First-principles data

crystal; space group; system; theory; result; measured
Nd2InTe(010) surface; Cmcm; -; r²SCAN+rVV10; surface energy 0.6 J/m2; -
Ag3ZrTe4; P-43m; Va_Zr^× center, μ_Zr at the Zr-rich limit; r²SCAN+rVV10; formation energy 4.1 eV; -
tetragonal silver gallium sulfide; -; -; r²SCAN+rVV10; "elongation of the equilibrium shape 1.15; flatness of the equilibrium shape 1; share of the equilibrium shape on its main form of face 39 %; mean surface energy of the equilibrium shape 0.61 J/m²; formation energy of a 5 nm particle -0.517 eV per atom; sphericity of the equilibrium shape 0.93"; -
Y5Cu2Te2; Cmce; -; r²SCAN+rVV10; "density 5.91 g/cm³; energy above competing phases 29 meV/atom; cohesive energy 4.67 eV/atom; states at Fermi level 0.69 per eV per atom"; -
LiHf3As4; P2/c; -; r2SCAN; "density 8.87 g/cm³; energy above competing phases -9 meV/atom; cohesive energy 5.09 eV/atom; states at Fermi level 0.25 per eV per atom"; -
FeSi4P4; P1; temperature: 300; Boltzmann equation in r²SCAN; "mean lattice thermal conductivity at 300 K by the Boltzmann equation in r2SCAN 44.14 W/(m K); lattice thermal conductivity in its worst direction at 300 K by the Boltzmann equation in r2SCAN 40.56 W/(m K); ratio of the best direction's lattice thermal conductivity to the worst's at 300 K by the Boltzmann equation in r2SCAN 1.20; mean width of the phonons, as a share of their frequency, at 300 K by the Boltzmann equation in r2SCAN 0.26 %; share of the lattice thermal conductivity that is tunnelling between modes at 300 K by the Boltzmann equation in r2SCAN 0.20 %"; -
GaAl2N3; Cmc21; -; HSE06; calculated band gap 4.8 eV; GaAl2N3 (alloy, P63mc): band gap = 4.87 eV (film, optical transmittance and reflectance)
KNaCl2; R-3m; -; HSE06; calculated band gap 6.4 eV; -